Calculated properties

[DFT-r2SCAN] NaGdGe28Te6Se24 in No. 6: enthalpy of formation = -0.24 eV per atom
[DFT-r2SCAN] Hf7N8 in No. 2: enthalpy of formation = -1.91 eV per atom
[DFT-HSE06] Ti7Sn16OsO48 in No. 65: enthalpy of formation = -2.06 eV per atom
[DFT-r2SCAN] niobium-tin (Nb3Sn) in No. 123: enthalpy of formation = 0.04 eV per atom; vs measured: NbSn0.3333 (alloy, Pm-3n): formation enthalpy = -21.59 kJ/mol (298 K, Knudsen effusion mass spectrometry at high temperature)